When Cu2ZnSnSe4 (space group Pmm2) is calculated with GGA-PBEsol (remark: doubtful: it includes the strain energy of another functional's geometry), the ΔE vs. I-42m order is 24.40 meV per atom. When tetragonal ZrO2 is calculated with GGA-PBEsol, the electron band mass is 0.76 m0. We ran r²SCAN on Sc5Pb3 (space group No. 193) and found that its density of electronic states g(E) within roughly 0.4 eV on either side of the Fermi level is 0.653 states/eV per atom. We ran HSEsol on ordered ZnTe0.25Se0.75 (space group No. 160) and found that its calculated band-gap energy is 1.43 eV. We ran PET-OMAD-S (machine-learned potential) on CsLaS2 (space group No. 166) ((0001) plane strained biaxially by +1%) and found that its strain energy per atom is 1.289 meV per atom and its half-trace of the in-plane stress tensor (compression negative) is 0.669 GPa. We ran AM05 on IrPt2Ni5Si8 (space group No. 6) and found that its density of electronic states g(E) within roughly 0.4 eV on either side of the Fermi level is 0.263 states/eV per atom. Experimentally, Cu (Fm-3m) has a volume of 11.58 Å³/atom (diffraction). When hcp Cu is calculated with PET-OMat-S (machine-learned potential), the volume is 11.8 A^3/atom. We ran GGA-PBEsol on ordered Ba0.5Sr0.5TiO3 (space group No. 6) and found that its electron band mass is 0.64 m0. When Mo4AlC3 (space group No. 194) (under uniaxial strain of +3% in the [11-20] direction) is calculated with r²SCAN, the density of electronic states g(E) within roughly 0.4 eV on either side of the Fermi level is 0.583 states/eV per atom, the strain energy per atom is 7.627 meV per atom and the tension-positive uniaxial stress is 6.277 GPa. When ordered SnGe1.5Si0.5N4 (space group No. 5) is calculated with PBE+D3 (remark: doubtful: it includes the strain energy of another functional's geometry), the heat of formation is -0.04 eV/atom. We ran GGA-PBEsol on α-Sr2VO4 (space group I4/mmm) and found that its density of electronic states g(E) within roughly 0.2 eV on either side of the Fermi level is 0.320 states/eV per atom, its DOS spin polarization near E_F is 81.87 % and its highest spin magnetic moment among all atomic sites is 0.742 μ_B. We ran PET-OMat-S (machine-learned potential) on Cs4Ti2S5 (space group No. 8) and found that its volume is 42.8 A^3/atom.